Simulation summary

compound & space group & system & observed & functional & remark & result \\
\hline
Rb2TlTb3S6 & C2/m & at 0.5 GPa & - & DFT-PBEsol & - & largest local magnetic moment (spin contribution) 5.861 μ_B \\
Ba1 La5 S8 & I$\bar{4}$ & - & - & WC & doubtful: it includes the strain energy of another functional's geometry & E$_f$ -2.33 eV per atom \\
Br1 Ca1 H1 O1 & P6$_3$mc & - & - & DFT (LDA) & - & directionally averaged hole effective mass (harmonic mean) 0.979 m_e \\
Br1 I2 Ti1 & Ama2 & +1% [010] uniaxial strain & - & HSE06+D3(BJ) & - & largest local magnetic moment (spin contribution) 0.929 μ_B \\
MgHg2Te3 & P-3m1 & - & - & DFT-HSE06 & doubtful: it includes the strain energy of another functional's geometry & E$_f$ -0.32 eV per atom \\
Co3 Fe1 Pd1 & P$\bar{1}$ & 75% unlike-species pairs, P$\bar{1}$ ordering & - & DFT-PBEsol & - & electronic density of states near the Fermi level (within about 0.4 eV) 1.038 states/eV per atom; spin polarisation of the electronic states near the Fermi level -58.24 %; largest local magnetic moment (spin contribution) 2.696 μ_B; total-energy difference E − E(ordered Cm) -12.47 meV/atom \\
Au1 Na1 Te2 & C2/m & -1% isotropic strain within the (001) plane & - & PET-OMat-S (machine-learned potential) & - & cell volume per atom 32.6 Å³/atom \\
Bi2 Ga1 Hf3 Zr3 & P$\bar{6}$2m & +3% isotropic strain within the (11$\bar{2}$0) plane & - & DFT-r2SCAN & - & unit-cell edge length a 7.755 Å; lattice constant c 4.107 Å; density ρ 10.34 g cm⁻³; average nearest-neighbor distance ⟨d$_{NN}$⟩ 2.867 Å; smallest first-neighbour distance of hafnium 2.711 Å; maximum distance from Hf to its first-shell neighbors 3.602 Å \\
alpha-GaAgO$_2$ & - & - & bulk modulus 169 GPa (3-layer polytype, powder, synchrotron XRD to 9.7 GPa) & DFT-r2SCAN & - & bulk elastic modulus 161 GPa \\
Ba1 Ca1 Co2 O8 & C2 & - & - & DFT-PBEsol & - & net magnetization 0.17 μ_B/atom \\
SrNiO3 & Pm-3m & - & - & RPA@r²SCAN & - & E$_f$ -1.64 eV per atom \\
Se1 Te1 & C2/m & - & Se0.5Te0.5 (alloy, P3121): optical gap 0.75 eV (approximate, nominal composition, optical absorption) & sX-LDA & - & computed energy band gap 0.00 eV \\
Ce2AsCl2I & P4mm & +3% uniaxial strain along [001], other dimensions held & - & DFT-PBEsol & - & largest local magnetic moment (spin contribution) 0.946 μ_B; strain energy E$_s$ 7.024 meV/atom; uniaxial stress σ (positive in tension) 3.001 GPa; electronic density of states near the Fermi level (within about 0.2 eV) 2.813 states/eV per atom; spin polarisation of the electronic states near the Fermi level 96.49 % \\
Ca2 O8 S1 Te1 & P$\bar{4}$m2 & - & - & DFT-HSE06 & - & cell volume per atom 28.7 Å³/atom \\
bismuth (Bi) & Im$\bar{3}$m & - & Bi (R-3m): volume 34.99 Å³/atom (4 K, diffraction) & DFT (LDA) & - & cell volume per atom 29.3 Å³/atom \\
FeNi2Se4 & C2/m & spins 120° spiral & - & DFT-PBEsol & - & cell volume per atom 15.6 Å³/atom \\